Calculated properties

| Formula | Symmetry | System | experiment | Functional | Remark | Result |
|---|---|---|---|---|---|---|
| MnFeF6 | C2/c | - | - | r2SCAN+U | - | ρ 3.69 g cm⁻³; ΔE vs. competing phases 16 meV per atom |
| CoNiSi4 | P4/mmm | - | - | r²SCAN | - | ρ 5.03 g cm⁻³; ΔE vs. competing phases -27 meV per atom; cohesive energy E_c 5.10 eV per atom; DOS at E_F 0.17 per eV per atom |
| L12 Mn3Ir | Pm-3m | - | - | r²SCAN | - | atomic volume 13.9 Å3/atom |
| Hg5GaP2O | P4/nmm | - | - | r2SCAN+rVV10 | - | net magnetic moment μ 0.00 Bohr magnetons per atom |
| SmGdCrNiSi4 | Pmmn | - | - | r²SCAN | 4f moments left out | largest atomic magnetic moment 7.08 μ_B; magnetic energy difference ΔE = E_other − E_FM (lowest-energy other order) -136 meV per magnetic atom |
| Ba3Bi2 | R-3c | - | - | r2SCAN+rVV10 | - | atomic volume 53.2 Å3/atom |
| MoReOs6 | P-6m2 | (0001) surface | - | r²SCAN | - | surface energy σ 3.05 J/m2 |
| InGeRuO6 | P-31c | - | - | HSE06 | - | calculated minimum direct band gap 2.45 eV |
| V4PtGa3 | P-4m2 | - | - | r²SCAN | - | ρ 8.85 g cm⁻³; ΔE vs. competing phases 60 meV per atom; cohesive energy E_c 4.50 eV per atom; DOS at E_F 0.62 per eV per atom |
| CuZrO3 | P-1 | - | - | r²SCAN | - | calculated minimum direct band gap 0.94 eV |
| VCu | P4/mmm | - | - | r²SCAN | - | largest atomic magnetic moment 1.37 μ_B; volume magnetization μ_0M 0.00 T; absolute spin polarisation at the Fermi level 0.00 %; magnetic energy difference ΔE = E_other − E_FM (lowest-energy other order) -46.2 meV per magnetic atom |
| TiRuS3 | P6322 | - | - | r2SCAN+rVV10 | - | enthalpy of formation -1.04 eV per atom |
| Fe3Co5 | P4/mmm | - | - | r²SCAN | - | ρ 8.49 g cm⁻³; ΔE vs. competing phases 17 meV per atom; cohesive energy E_c 4.85 eV per atom; DOS at E_F 0.76 per eV per atom |
| RuCu3Si3 | P-3m1 | - | - | r²SCAN | - | atomic volume 12.8 Å3/atom |
| LaMg2GaO5 | P21/c | - | - | r²SCAN | - | net magnetic moment μ 0.00 Bohr magnetons per atom |
| Au2Sn2O3 | Pmn21 | - | - | r2SCAN+rVV10 | - | ρ 10.73 g cm⁻³; ΔE vs. competing phases 46 meV per atom; cohesive energy E_c 4.53 eV per atom; DOS at E_F 0.11 per eV per atom |
| CuMgCoO3 | Cm | - | - | r2SCAN+U | - | calculated minimum direct band gap 1.19 eV |
| BeB2C2 | P-3m1 | - | - | r²SCAN | - | net magnetic moment μ 0.00 Bohr magnetons per atom |
| Cu5V2O9 | P-6m2 | - | - | r2SCAN+U | the magnetic order is undecided | largest atomic magnetic moment 0.64 μ_B; volume magnetization μ_0M 0.00 T; magnetic energy difference ΔE = E_other − E_FM (lowest-energy other order) -23 meV per magnetic atom |
| Ti2Ru2Si | C2/m | - | - | r²SCAN | the magnetic order is undecided | net magnetic moment μ 0.00 Bohr magnetons per atom |
| AuTaO4 | P21/c | - | - | PET-MAD, harmonic, on a structure that the potential relaxed and DFT didn't | - | frequency of the softest zone-centre optic mode with a machine-learning interatomic potential (negative when imaginary) 64 cm⁻¹; ML-potential frequency of the top Gamma-point phonon excluding the LO shift 956 cm⁻¹; lowest phonon frequency at cell-doubling wavevectors from a machine-learning potential (negative if imaginary) 45 cm⁻¹; largest imaginary phonon frequency from a machine-learning potential (given as negative, 0 if none) 0 cm⁻¹; maximum phonon frequency (machine-learning potential) 959 cm⁻¹; first moment of the normalised phonon DOS from a machine-learned potential 354 cm⁻¹ |
| CoAu2Mo2Te5 | P21/m | - | - | r2SCAN+rVV10 | - | ρ 9.21 g cm⁻³; ΔE vs. competing phases 69 meV per atom; cohesive energy E_c 3.86 eV per atom; DOS at E_F 0.15 per eV per atom |
| BaYAuSe3 | Cmcm | - | - | r2SCAN+rVV10 | - | bulk elastic modulus 53 GPa |
| LiSi3BO8 | P-4 | - | - | r²SCAN | - | net magnetic moment μ 0.00 Bohr magnetons per atom |
| Sc3Rh3SiP2 | P-62m | - | - | r²SCAN | - | net magnetic moment μ 0.00 Bohr magnetons per atom |
| rock-salt ZrN | Fm-3m | - | volume 11.99 Å³/atom (diffraction) | r²SCAN | - | atomic volume 12.1 Å3/atom |
| Zr3MoN6 | Ia-3 | - | - | r²SCAN | - | net magnetic moment μ 0.00 Bohr magnetons per atom |
| BaRu2O6(2-1-12) | P-31m | - | - | r²SCAN | - | surface energy σ 0.80 J/m2 |
| beta-potassium silanide | Pnma | - | - | r²SCAN | - | calculated E_gap 2.33 eV |
| Na2Mn(SO4)2 | C2/c | - | Na2Mn(SO4)2 (phase not stated): formation enthalpy -585.5 kcal/mol (298 K) | r2SCAN+U | - | enthalpy of formation -1.96 eV per atom |
| CdGaBiSe | P3m1 | - | - | r2SCAN+D4 | - | shear modulus 20 GPa; E-modulus 52 GPa |
| β-MnO2 | P42/mnm | - | formation enthalpy -1.796 eV/atom (pyrolusite, 298 K) | r2SCAN+U | - | enthalpy of formation -1.84 eV per atom |